DFT results

crystal  symmetry  case  theory  result  experimental value
Gd3 In1 O6  Ia-3  -  DFT-HSE06  computed Eg^dir 3.74 eV  -
La3Au4Al4  Immm  -  DFT-r2SCAN  atomic volume 21.8 Å^3/atom  -
Cd1 Cu2 S2 Se2 Si1  C2  -  DFT-r2SCAN  minimum swap energy ΔE_swap over pairs of unlike atoms 0.39 eV  -
As1 S2 Te1  P1  -  DD-RSH-CAM with spin-orbit coupling  computed DD-RSH-CAM Eg(min. direct) − Eg(fundamental) 0.33 eV  -
BeGeAsP  Cc  -  DFT-r2SCAN  shear modulus G 64 GPa; elastic modulus (E) 154 GPa  -
Cd1 O3 Zn2  Cmc21  -  DFT-HSE06  computed Eg^dir 1.88 eV  -
m-Ni4B3  -  -  DFT-r2SCAN  shear modulus G 101 GPa; elastic modulus (E) 266 GPa  -
Ba2 Mo1 O4  I4/mmm  -  DFT-r2SCAN  atomic volume 15.7 Å^3/atom  -
copper  -  -  r²SCAN+D4  incompressibility 172 GPa  bulk modulus = 140 GPa (cold-drawn)
C16 Ca1 Ta8 Zr7  P-1  -  DFT-r2SCAN  incompressibility 271 GPa  -
Ba1 Nb1 O6 Pr1 Sr1  P21  -  r²SCAN+rVV10  shear modulus G 61 GPa; elastic modulus (E) 159 GPa  -
(041) Mo1 Ta7 surface  Cmmm  -  DFT-r2SCAN  non-dissociative H2O adsorption energy with the r2SCAN functional -0.78 eV  -
Sb4 Sc5 Se1  Immm  -  r²SCAN+rVV10  degree of elongation of the equilibrium particle shape 1.01; flatness of the equilibrium crystal habit 1; Wulff-averaged surface energy 0.689 J m-2; nanoparticle formation energy (size 5 nm) -1.119 eV/atom; Wadell sphericity of the Wulff polyhedron 0.81  -
Fe5Co6Ge  Immm  (001) surface  DFT-r2SCAN  r2SCAN-calculated oxygen adsorption energy ΔE_O -0.853 eV  -
germanium disulfide  P63mc  -  vdW-DF-cx  atomic volume 19.5 Å^3/atom  GeS2 (I-42d): volume = 22.88 Å³/atom (diffraction)
Bi2 Mg1 Rh1  P-3m1  -  DFT-r2SCAN  mean E_vac for a set of vacancies 1.19 eV  -
Bi1 Br1 Mg1 S2  C2/m  -  DFT-HSE06  computed Eg^dir 3.13 eV  -
BaCu3Al2  Cmcm  (110) surface  DFT-r2SCAN  electron work function 2.80 eV  -
Sc3ZrN4  Cmmm  -  DFT-r2SCAN  magnetic moment 0.00 μB per atom  -
(210) CsCl-type LiPd surface  -  -  DFT-r2SCAN  electron work function 3.69 eV  -
Al9 Sr5  R-3m  -  DFT-r2SCAN  ΔEf -0.29 eV/atom  -
Gd2 Ni2 Zn1  P4/mbm  -  DFT-r2SCAN  max. atomic moment 7.07 μB; μ0M 0.00 T; magnitude of the spin polarization at the Fermi level 0.00 %; min(E_non-FM) − EFM -12 meV per magnetic atom  -
Bi1 Sb1 Te3  P2/m  Cu_i center  the study of a defect (r²SCAN+rVV10, against HSE06's band edges)  mid-gap defect formation energy in the most favourable chemical-potential limit 0.58 eV; midgap interstitial formation energy E_form relative to the elemental phase 0.58 eV  -
(100) B1 N3 Zr4 surface  Pm-3m  -  BEEF-vdW, on RPBE's structures  BEEF-vdW hydrogen adsorption energy E_ads -0.28 eV  -